Simulation summary

compound; symmetry; system; experiment; method; result
cubic perovskite SnSrO₃; -; -1.5% biaxial strain in the (111) plane; unstrained SnSrO3 (Pnma): volume = 13.07 Å³/atom (diffraction); r²SCAN; volume 13.2 Å³ per atom
GaIn₇Te₃Se₅; P3m1, No. 156; -; -; HSE06+D3; calculated smallest direct gap 0.726 eV